{"formula": "rock-salt InN", "sg": "Fm-3m", "case": "-3% uniaxial strain along [110]", "measured": "InN (F-43m): highest zone-centre phonon = 457 cm⁻¹ (film, Raman scattering)", "xc": "GFN1-xTB (tight binding)", "remark": "without LO-TO splitting", "highest Γ-point phonon frequency [cm⁻¹]": 274}
{"formula": "Y5SbBi4", "sg": "Immm", "xc": "hybrid DFT (HSE06)", "calculated band-gap energy [eV]": 0.00}
{"formula": "SrW₂O₆", "sg": "#12", "xc": "hybrid DFT (HSE06)", "calculated direct gap Eg,dir [eV]": 2.627}
{"formula": "Pd₄Ge", "sg": "#65", "xc": "hybrid DFT (HSE06)", "volume per atom [A^3/atom]": 15.8}